- MgAu2Al (space group P4/mmm): DFT-LDA volume 16.1 Å³/atom
- SiGe (space group R3), at 7.5 GPa: r²SCAN volume 18.1 Å³/atom
- Os2BaO6 (space group P-31m): HSE12 volume 14.9 Å³/atom
- W2Ru2CN (space group I-4m2): SevenNet-l3i5 (machine-learned potential) volume 12.4 Å³/atom
- CrB-type ZrSi, (010) plane strained biaxially by +3%: HISS volume 18.2 Å³/atom [measured: unstrained ZrSi (Cmcm): volume 17.49 Å³/atom (diffraction)]
- AlIr (space group Pm): GGA-PBEsol volume 14.1 Å³/atom
- RhVZr2 (space group P4/mmm): HSE volume 17.6 Å³/atom
- HfWGaC (space group P-3m1): AM05 volume 14.3 Å³/atom
- Ru3Ti2Ta (space group P4/mmm): PET-MAD-S 1.6 (machine-learned potential) volume 15.0 Å³/atom
- ordered Mo0.5W0.5Te2 (space group Pmm2): r2SCAN+rVV10 volume 28.3 Å³/atom
- TiTaPtAl3 (space group Amm2): WC volume 15.6 Å³/atom
- LaHfN2 (space group R-3m): GGA-PBEsol volume 14.0 Å³/atom
- MgSr5S6 (space group C2/m), uniaxial [010] strain of -1.2%: PET-OMat-S (machine-learned potential) volume 26.1 Å³/atom
- LaSe2 (space group Immm): PET-OMat-S (machine-learned potential) volume 29.9 Å³/atom
- AsSeI (space group P21/m): r2SCAN+D3(BJ) volume 30.4 Å³/atom [measured: AsSeI (P21/c): volume 30.09 Å³/atom (diffraction)]
- Na2RbP (space group Pmmn): GGA-PBEsol volume 29.3 Å³/atom
- GaLiSTe (space group Cc): r²SCAN volume 24.7 Å³/atom
- Na2LiN9 (space group C2/m): r²SCAN volume 12.9 Å³/atom
- chalcopyrite ZnSiP2 (space group I-42d), (100) plane strained biaxially by -1%: PET-OMAD-S (machine-learned potential) volume 18.5 Å³/atom
- Ge4S3SeTe4 (space group P3m1): r2SCAN+rVV10 volume 24.3 Å³/atom
- HfBaN2 (space group P4/nmm): PET-OMAD-S (machine-learned potential) volume 17.6 Å³/atom
- SnMgBr6 (space group R-3), (0001) plane strained biaxially by -3%: DFT-LDA volume 25.6 Å³/atom
- Ba2AuP (space group Fm-3m): SOGGA11 volume 31.3 Å³/atom
- ZrAu3NaSe4 (space group P-43m): WC volume 26.9 Å³/atom
- HfNb2Al (space group P4/mmm): GGA-PBEsol volume 17.9 Å³/atom
- Ta6NiPt3 (space group Amm2): PET-OMat-S (machine-learned potential) volume 16.8 Å³/atom
- AlGaNP (space group R3m), (0001) plane strained biaxially by +1%: r²SCAN volume 15.8 Å³/atom
- Pd2Pt (space group Cmcm), uniaxial [001] strain of -4.5%: EAM (force field) volume 14.6 Å³/atom
- Pb5SSe3Te (space group I4mm), uniaxial [001] strain of -1.5%: PET-OMat-S (machine-learned potential) volume 30.5 Å³/atom
- AgCd2InSe4 (space group I-42m): sX-LDA volume 27.6 Å³/atom
- Zn3N2 (space group P63/mmc): GGA-PBEsol volume 11.5 Å³/atom
- CrSe2 (space group Pa-3): GGA-PBEsol volume 17.8 Å³/atom